formula, space group, case, functional, result, observed
WMoNi3Al7, "P312, trigonal", fixed WMoPt3Al7 cell, DFT (PBE), mean nearest-neighbour distance 2.678 Å; average Ni-site bond length (12 nearest neighbors) 2.783 Å, -
MgZn5O6, Cm, -1.2% uniaxial strain along [100], rigid-ion Morse (force field), V/N 11.7 Å3/atom, -
ordered Ga0.5Al0.5P, "R3m, rhombohedral", -, DFT (PBE), ρ_calc 3.151 g/cm^3; mean nearest-neighbour distance 2.384 Å; cell parameter a 3.896 Å; cell parameter along the c axis 19.08 Å; average P-site bond length (4 nearest neighbors) 2.386 Å, -
Cd2MgS3, "P3m1, trigonal", -, PBE0@PBE, computed VBM–CBM gap 3.28 eV, -
fluorite-type Al2Cu, "Fm-3m, cubic", under biaxial strain of +1% in the (111) plane, DFT (LDA), computed VBM–CBM gap 0.00 eV, "unstrained Al2Cu (Al2Cu type, I4/mcm): band gap = 0 eV (a metal, no gap)"
Lu2ScAlO6, "R-3, rhombohedral", -, SevenNet-l3i5 (machine-learned potential), bulk modulus B 140 GPa, -
Co7Ni, "Pmm2, orthorhombic", under biaxial strain of +0.75% in the (001) plane, DFT (r2SCAN), net magnetization 1.63 μ_B/atom, -
CsCl-type SiRu, Pm-3m, on the lattice of AlRu, rev-vdW-DF2, Hill-averaged shear modulus G_H 75.24 GPa; E_Hill 199.3 GPa; elastic stiffness constant C11 402.0 GPa; elastic stiffness constant C12 83.18 GPa; elastic stiffness constant C44 43.10 GPa, -
Fe7Co4Ni3, "P4/mmm, tetragonal", [001] axis strained uniaxially by +2%, DFT (PBE), mean transverse normal strain -1.012 %, -
monoclinic hafnium dioxide, -, under biaxial strain of +2% in the (001) plane, DFT (PBEsol), electron band mass 1.49 m₀, -
α-stannous oxide, -, under biaxial strain of +1.5% in the (001) plane, PBE+D3(BJ), lowest zone-center optical phonon frequency (negative if imaginary) 108.1 cm^-1, -
NaCuS, "P4/nmm, tetragonal", -, DFT (LDA), lowest zone-center optical phonon frequency (negative if imaginary) 91.07 cm^-1, -
Ba2RuNbO6, P4/mmm, -, DFT (PBEsol), net magnetization 0.10 μ_B/atom, -
HfMoN2, "P-3m1, trigonal", [1-100] axis strained uniaxially by +1.5%, PET-OMAD-S (machine-learned potential), "strain energy 2.285 meV atom⁻¹; uniaxial stress (+ tensile, − compressive) 4.563 GPa", -
Bi2OS2, "P4/nmm, tetragonal", -, r2SCAN+D3(BJ), ρ_calc 7.638 g/cm^3; mean nearest-neighbour distance 2.498 Å; cell parameter a 3.947 Å; cell parameter along the c axis 13.90 Å; average first-shell bond length around the S site 2.751 Å, "a = 3.961, c = 13.802 Å (tetragonal layered, CeOBiS2 type, 300 K, synchrotron powder XRD)"
Hf2ZrSiO8, Amm2, -, DFT (PBE), computed VBM–CBM gap 3.50 eV, -